DFT results

formula & symmetry & system & measured & theory & remark & result \\
\hline
Pb4MgS3Se2 & I4mm & +3% shear strain between [100] and [001] & - & r2SCAN+rVV10 & doubtful: the cells may differ in a second way, such as a distortion that only some of them made, so their differences needn't come from the stated change & electron effective mass 0.35 m₀ \\
AlCo$_{7}$ & Fm$\bar{3}$m & - & - & GGA-PBEsol & - & mean atomic volume 10.7 Å^3/atom \\
CCr$_{3}$P & Cmcm & spin-polarized, FM & - & r²SCAN & doubtful: it relaxed to a cell whose proportions differ from the given one's by over 8% & calculated bandgap 0.00 eV \\
D019 Fe$_{3}$Ga & P6$_{3}$/mmc & (0001) biaxial strain, ε = +3% & unstrained Fe3Ga (Fm-3m): ordered moment = 2.5 μB (for Fe) & WC & - & N(E) within ~0.2 eV of E$_{F}$ 0.720 states/eV per atom; spin polarisation near the Fermi level 1.03 %; largest local spin magnetic moment μ$_{spin}$ 2.158 Bohr magnetons \\
Ag$_{4}$S$_{3}$ & I4$_{1}$/amd & - & - & SOGGA & doubtful: it includes the strain energy of another functional's geometry & formation energy per atom 0.10 eV per atom \\
PTa & I4$_{1}$md & (100) biaxial strain, ε = -1.5% & - & GGA-PBEsol & - & mean atomic volume 15.2 Å^3/atom \\
CsNbO$_{4}$Rb$_{2}$ & I$\bar{4}$2m & - & - & r²SCAN & - & electron effective mass 0.53 m₀ \\
GaMn$_{6}$Sn & P4/mmm & - & - & GGA-PBEsol & not the ground state; doubtful: the cells may be in different spin or electronic states, so their differences needn't come from the stated change & total magnetic moment per atom 1.01 μB/atom \\